Computed values

GGA-PBE run on T′-Nd2CuO4 (space group I4/mmm), biaxially strained by -1% in the (001) plane finished: strain perpendicular to the (001) plane = 0.567 %
GGA-PBEsol run on HfTi3Si4 (space group Pmmm), uniaxially strained by -1% along [010] finished: largest Si–ligand distance in the first coordination shell = 2.880 Å, mean ε_trans = 0.314 %
GGA-PBEsol run on Cd5MgS3Se3 (space group P3m1) finished: effective mass of electrons = 0.10 m_e
r²SCAN run on Cu6ZnBi (space group Pmm2), biaxially strained by -2% in the (010) plane finished: volume per atom = 13.9 Å³ per atom
r²SCAN run on Ir2ClBr5 (space group Amm2) finished: effective mass of electrons = 1.25 m_e
PET-OMat-S (machine-learned potential) run on Al4N3P (space group Amm2) finished: ΘD (elastic) = 727.7 K
SevenNet-0 (machine-learned potential) run on GeSi4C4Sn (space group P3m1), biaxially strained by +0.8% in the (11-20) plane finished: volume per atom = 13.5 Å³ per atom
LDA run on TaVS4 (space group P-6m2) finished: average DOS within approximately ±0.2 eV of the Fermi level = 0.723 states/eV per atom, spin polarisation of the electronic states near the Fermi level = -17.49 %, largest single-site spin moment (m_max) = 0.670 μ_B
GGA-PBEsol run on Mg3SeTe2 (space group Imm2), -1.5% uniaxial strain along [100] finished: largest Mg–ligand distance in the first coordination shell = 2.787 Å, mean ε_trans = 0.523 %
WC run on SnC (space group P6_3mc), uniaxially strained by -3% along [1-100] finished: effective mass of electrons = 0.09 m_e
GGA-PBEsol run on Cs2PdF6 (space group Fm-3m) (remark: doubtful) finished: hole conductivity effective mass (directional harmonic mean) = 5.712 m_e
SevenNet-0+D3(BJ) (machine-learned potential) run on SrTiO3 (space group Amm2) finished: formation energy from the elements = -3.28 eV per atom [measured: SrTiO3 (Pm-3m): formation enthalpy -1672.4 kJ/mol (298 K)]
MACE-MPA-0 (machine-learned potential) run on PbLa2TiO6 (space group R-3) finished: volume per atom = 15.3 Å³ per atom
GGA-PBEsol run on LiAu2Sb2 (space group I4/mmm), at 2 gigapascals finished: average DOS within approximately ±0.2 eV of the Fermi level = 0.392 states/eV per atom
r²SCAN run on InGa2AlSb4 (space group Pmm2) (remark: without LO-TO splitting) finished: highest Γ-point phonon frequency = 325 cm⁻¹
GGA-PBEsol run on Li3Ag3PAs (space group P3m1), +0.5% uniaxial strain along [0001] finished: average DOS within approximately ±0.2 eV of the Fermi level = 0.050 states/eV per atom, elastic strain energy = 0.136 meV atom⁻¹, uniaxial stress σ (positive in tension) = 0.537 GPa
PW91 run on ZrPt (space group Pm-3m) finished: volume per atom = 18.9 Å³ per atom [measured: volume 18.13 Å³/atom (diffraction)]
GGA-PBEsol run on H2TaNbO6 (space group R-3) finished: calculated band gap = 2.11 eV
WC run on Na6S5O (space group P3), -1% uniaxial strain along [1-100] finished: volume per atom = 21.7 Å³ per atom
LDA (VWN) run on Li2PbPBi (space group P4mm) finished: average DOS within approximately ±0.2 eV of the Fermi level = 0.406 states/eV per atom
GGA-PBEsol run on PbTiN2 (space group P4/nmm), -3.6% biaxial strain in the (100) plane finished: calculated band gap = 0.00 eV
GGA-PBE run on Li2ClF (space group P4/mmm), uniaxially strained by +1.5% along [100] finished: c = 4.617 Å, density ρ = 2.128 g cm⁻³, mean NN distance = 2.309 Å, min. Li–1NN distance = 2.309 Å, largest Li–ligand distance in the first coordination shell = 2.403 Å, mean ε_trans = -0.254 %
r²SCAN run on AuAgIn3 (space group C2) finished: density ρ = 9.422 g cm⁻³, mean NN distance = 2.830 Å, a-axis length = 11.89 Å, unit-cell parameter b = 6.813 Å, c = 5.750 Å, angle between the a and c axes of the conventional cell = 100.8 deg
SevenNet-l3i5 (machine-learned potential) run on Sb2Ga2P3Cl3 (space group Pmm2) (remark: without LO-TO splitting) finished: highest Γ-point phonon frequency = 333 cm⁻¹
GGA-PBE run on Cs2PdI2F4 (space group C2/m), biaxially strained by +2.4% in the (010) plane finished: calculated direct band gap = 0.818 eV
GGA-PBE run on Hf2VSiO8 (space group P-4m2), at 1.5 gigapascals finished: a-axis length = 3.420 Å, c = 10.62 Å, density ρ = 7.540 g cm⁻³, mean distance d_avg of the 4 nearest atoms from the V site = 1.923 Å
GGA-PBE run on Ho9VRe3Pb (space group P63/mmc) finished: formation energy from the elements = -0.04 eV per atom
SevenNet-0 (machine-learned potential) run on NaTlSb2Se4 (space group C2/m), uniaxially strained by -1% along [001] (remark: without LO-TO splitting) finished: highest Γ-point phonon frequency = 164 cm⁻¹
GGA-PBEsol run on WMo2 (space group Fmmm), uniaxially strained by -2% along [001] finished: volume per atom = 15.4 Å³ per atom
GGA-PBE run on ZrGeSiN4 (space group Pm) finished: calculated band gap = 2.12 eV
PET-OMat-S (machine-learned potential) run on B2 VMn (remark: without LO-TO splitting) finished: highest Γ-point phonon frequency = 246 cm⁻¹
GGA-PBEsol run on HfTaTiSi6 (space group P2) finished: mean distance d_avg of the 10 nearest atoms from the Ti site = 2.697 Å